ordered SnS1.5Se0.5 (Cm, monoclinic), +2.4% biaxial strain in the (100) plane / PBE+D3(BJ) / calculated direct gap Eg,dir: 0.869 eV
PbGe7 (Pmm2, orthorhombic) / PET-MAD-S 1.6 (machine-learned potential) / incompressibility: 55 GPa
ordered GaP0.5As0.5 (P3m1, trigonal), P3m1 order with 33% unlike pairs / LDA / calculated band-gap energy: 1.0 eV [measured: GaP0.5As0.5 (alloy, F-43m): band gap 2.0 eV (300 K)]
ZrWMo4N6 (P3m1), -2.4% uniaxial strain along [1-100] / PET-MAD-S 1.6 (machine-learned potential) / volume: 10 A^3/atom
RbAlO2 (Fd-3m, cubic), +0.8% biaxial strain in the (001) plane / PBEsol / density ρ: 3.670 g/cm3 / average nearest-neighbour interatomic distance: 2.135 Å / d_min(Rb–first shell): 3.309 Å / distance from rubidium to the furthest atom in its first coordination sphere: 3.489 Å / relative change in the (001) interplanar spacing: -1.135 %
TlGaSeTe (R3m, rhombohedral) / r²SCAN+D3(BJ) / formation enthalpy: -0.3 eV atom⁻¹
LaNbO4 (P-4m2) / optB86b-vdW / orientationally averaged effective hole mass (harmonic average): 6.883 m_0
Cs3CoF6 (Fm-3m) / PBE (remark: not the ground state) / maximum spin magnetic moment on a single atom: 3.003 μB